First-principles data

Calculations on a slab cut parallel to the (010) plane of titanium monosilicide (approx. thickness 8 Å, Hf instead of the outermost Ti) with DFT-PBE yield a work function of 3.6 eV.
Calculations on a (001)-oriented surface of W2MoSi6 (C222, no. 21) (d_slab = 13.2 Å) with HSE03 yield a work function of 4.1 eV.
Calculations on a (110)-oriented surface of palladium (d_slab = 7.0 Å) with DFT-PBE yield a work function of 4.8 eV. When it is measured, the work function is 5.07 eV ((110) face, from a review of measurements).
With DFT-PBEsol, we obtain for a slab cut parallel to the (100) plane of Cs2NF (slab thickness of about 7 Å, indexed in the ordered cell, Cs atoms nearest the surface replaced with K) a work function of 1.2 eV.